DFT results

WZ AlAs; PBEsol; V/N 22.8 Å^3/atom [measured: AlAs (F-43m): volume 22.67 Å³/atom (diffraction)]
TiCu₂ (space group #63); HSE06; V/N 13.3 Å^3/atom
ZrNi5 (space group Cmmm); LDA; V/N 11.5 Å^3/atom
Ga₂Al₂Te₃S₃ (space group #8); LDA; V/N 23.2 Å^3/atom